DFT results

[r²SCAN] CaMnGe (space group No. 189): density = 4.42 g/cm³, cohesive energy = 3.58 eV/atom, states at Fermi level = 0.051 per eV per atom
[r²SCAN] Th3Mo2Os5 (space group No. 166): formation energy = -0.2 eV/atom
[r²SCAN] PdF4 (space group Fdd2): volume = 12 Å³/atom; vs measured: volume = 12.57 Å³/atom (diffraction)
[r2SCAN+rVV10] Cu2Hg2SnO5 (space group P-1): net magnetic moment = 0.0 μB/atom
[r2SCAN+rVV10] La2Ni2Te5 (space group C2) (remark: the magnetic order is undecided): largest atomic moment = 0.37 μB, magnetisation = 0.00 T, size of the spin polarisation at Fermi level = 0.00 %, lead of parallel spins over the best other order = -2 meV per magnetic atom
[r²SCAN] chromium monosulfide (space group No. 194), (011) face: work function = 4.3 eV
[r2SCAN+rVV10] BiRh3S6 (space group Pca21): net magnetic moment = 0.0 μB/atom
[r2SCAN+rVV10] LaRuF7 (space group No. 14): formation energy = -3.1 eV/atom
[r2SCAN+U] V2SiO4 (space group No. 70): density = 4.23 g/cm³, energy above competing phases = 156 meV/atom
[r2SCAN+DMFT at 600 K with a fixed double counting, paramagnetic] cobalt disulfide (space group No. 194), double counting: fixed, kelvin: 600: paramagnet's gap by DMFT = 0.0 eV; vs measured: CoS2 (Pa-3): band gap = 0 eV (a metal, no gap)
[r2SCAN+U+rVV10] MnNbP2O6 (space group No. 188) (remark: the magnetic order is undecided): net magnetic moment = 0.0 μB/atom
[HSE] Cu2Fe2TeSe3 (space group C2): calculated band gap = 1.1 eV
[a learned potential, on a structure that the potential relaxed and DFT didn't] Ca2BO3F (space group No. 62): volume by a learned potential, on a structure that it relaxed and DFT didn't = 12.75 Å³ per atom, formation energy by a learned potential, on a structure that it relaxed and DFT didn't = -3.473 eV per atom, energy above rivals by a learned potential, on a structure that it relaxed and DFT didn't = -2 meV per atom
[r²SCAN] MgBe4O5 (space group R3m): volume = 8 Å³/atom
[r²SCAN] NaCa2Se (space group No. 129): net magnetic moment = 0.0 μB/atom
[r2SCAN+rVV10] Li2C2O4·8H2O (space group No. 2): formation energy = -1.2 eV/atom
[r²SCAN] V9Cr3Ni4 (space group P-42m): largest atomic moment = 2.33 μB, magnetisation = 0.01 T, size of the spin polarisation at Fermi level = 5 %
[r²SCAN] CoNiB (space group No. 62): density = 8.15 g/cm³, energy above competing phases = 62 meV/atom, cohesive energy = 5.37 eV/atom, states at Fermi level = 0.60 per eV per atom
[r2SCAN+rVV10] CsIn3Te4 (space group No. 124): formation energy = -0.6 eV/atom
[r2SCAN+rVV10] IrP2O5 (space group No. 63): net magnetic moment = 0.0 μB/atom
[r2SCAN+rVV10] AlSnTaO6 (space group No. 149): density = 7.42 g/cm³, energy above competing phases = 85 meV/atom, cohesive energy = 6.37 eV/atom
[r²SCAN] triiron silicide (space group No. 223): shear modulus = 103 GPa, Young's modulus = 259 GPa; vs measured: Fe3Si (Fm-3m): shear modulus = 88 GPa (experimental value quoted from Rausch and Kayser), Young's modulus = 203.07 GPa
[r2SCAN+rVV10] Ta4SnAs5 (space group No. 8): volume = 18 Å³/atom
[HSE06+D3] (SCl3)(ICl4) (space group No. 14): net magnetic moment = 0.0 μB/atom